Task: estimate the r2SCAN+U+rVV10 result for Cu2CrBr6 (space group C2/c).
Answer: mean atomic volume 25.8 Å³/atom

In experiments on C5H5NICl (P21/m), the volume is 14.63 Å³/atom (295 K, diffraction).
Q: What does r2SCAN+rVV10 give for C₅H₅NICl (space group P2₁/m)?
A: The mean atomic volume is 13.8 Å³/atom.

Task: estimate the DFT-r2SCAN result for Ca2La3 (space group R-3m).
Answer: mean atomic volume 40.3 Å³/atom

Q: What does DFT-r2SCAN give for MgZr₄(PO₄)₆ (space group Pc)?
A: The mean atomic volume is 14.2 Å³/atom.